compound  space group  theory  cell volume per atom [A^3/atom]  experiment
strontium zirconium trioxide (SrZrO3)  R-3c, No. 167  HSE06  13.8  SrZrO3 (Pnma): volume 13.79 Å³/atom (diffraction)